Compound; Space group; Case; Method; Volume [Å³/atom]; experiment
cubic W2VMo; #225; -; MACE-MPA-0 (machine-learned potential); 15; -
Li6S2Se; I4/mmm; -; PBEsol+U; 16; -
orthorhombic Ru2GeSb; #26; -; PET-OMAD-S (machine-learned potential); 16; -
hexagonal PtS2; #186; -0.8% biaxial strain in the (0001) plane; rev-vdW-DF2; 19; unstrained PtS2 (P-3m1): volume = 18.26 Å³/atom (diffraction)